Simulation summary

Crystal	Symmetry	System	Method	Remark	Energy of formation [eV/atom]	lab value
LaCo₂SiN	#63	-	PBEsol	-	-0.81	-
Tl₂O₂ClBr	#25	-	LAK	doubtful: it includes the strain energy of another functional's geometry	-0.79	-
NiRhCo₈Pt	#8	-	HSE06	doubtful: it includes the strain energy of another functional's geometry	-0.21	-
La4RuAu3	Pmm2	-	HSE06	-	-0.71	-
Ba2Ir2S3O	Pm	-	r2SCAN	-	-1.35	-
HfPt₂S₆	#148	2D sheet, 1 layer	r2SCAN+D3(BJ)	-	-0.82	-
ZnSnPSb	#9	-	HSE06	-	-0.17	-
MgZn₃O₄	#139	-	mBEEF	doubtful: it includes the strain energy of another functional's geometry	-1.84	-
Sr₄Ca₃	#139	-	r2SCAN	-	0.02	-
YZnPS	#166	2D sheet, 1 layer	PET-OMAD-S (machine-learned potential)	doubtful: it includes the strain energy of another functional's geometry	-1.19	-
NiCu₂Sn₄	#12	-	LDA	doubtful: it includes the strain energy of another functional's geometry	-0.12	-
In₃Ga₂Te₃Se₂	#139	-	HSE06	doubtful: it includes the strain energy of another functional's geometry	-0.33	-
Au₂Rh₂Ge₂Se₅S₃	#8	-	r2SCAN	-	-0.36	-
RuPt7Al8	Pm-3m	-	HSE06	doubtful: it includes the strain energy of another functional's geometry	-1.09	-
CsLi2BiBr6	R-3	-	HSE06	-	-1.45	-
Bi₄SnSiO₁₀	#8	-	r2SCAN	-	-1.72	-
Zr₄SnSiGe₂	#8	-	r2SCAN	-	-0.78	-
PdAu₂In	#119	-	PET-OMAD-S (machine-learned potential)	-	-0.29	-
BaSrHgBi₂	#36	-	PET-OMat-S+D3(BJ) (machine-learned potential)	-	-0.71	-
BaN₆	#11	-	MS1	doubtful: it includes the strain energy of another functional's geometry	-0.11	formation enthalpy = -22.26 kJ/mol, or -0.03296 eV/atom (thermochemical measurement)
GdZnSn₂	#129	-	PBEsol	-	-0.54	-
V₄Co₂Ni₃	#42	-	PET-OMat-S (machine-learned potential)	-	-0.14	-
CsUO₃Cl	#11	-	PBEsol	-	-2.75	-
triclinic IrTe₂	-	-	PBEsol	-	-0.26	-